DFT (r2SCAN) run on monoclinic In₂Al₃Ga₃P₆Sb₂ (space group Cm, No. 8) finished: volume = 23.8 Å³ per atom
DFT (r2SCAN) run on tetragonal Pb₂CdS₃ (space group I4/mmm, No. 139), under biaxial strain of +1% in the (110) plane finished: computed band gap = 0.56 eV
DFT (r2SCAN) run on Cs2RbCuF6 (space group Fm-3m) finished: lattice constant a = 9.118 Å, density = 4.633 g/cm³, mean distance to the nearest neighbour = 2.247 Å
SevenNet-l3i5+D3(BJ) (machine-learned potential) run on monoclinic SrCd₂Cl₆ (space group C2/m, No. 12) (remark: without LO-TO splitting) finished: highest zone-center phonon = 250 cm⁻¹
r2SCAN+D3(BJ)-ATM run on Ca2Sb2O7 (space group P21) finished: volume = 12.7 Å³ per atom; vs expt.: Ca2Sb2O7 (Fd-3m): volume = 12.27 Å³/atom (diffraction)
hybrid DFT (HSE06) run on tetragonal Co₁₃Ir₃ (space group P4/mmm, No. 123) finished: magnetic moment = 1.87 μB per atom
SevenNet-0 (machine-learned potential) run on orthorhombic MoCo₃ (space group Pmmn, No. 59) finished: volume = 11.6 Å³ per atom; vs expt.: MoCo3 (P63/mmc): volume = 11.69 Å³/atom (diffraction)
HSE06+D3 run on hexagonal Xe (space group P6₃/mmc, No. 194), at 4 gigapascals finished: computed smallest direct gap = 7.690 eV, hole mass (harmonic mean over directions) = 0.907 m_e; vs expt.: Xe (Fm-3m) at ambient pressure: band gap = 9.3 eV (6 K, Wannier fit to the exciton series in reflectivity)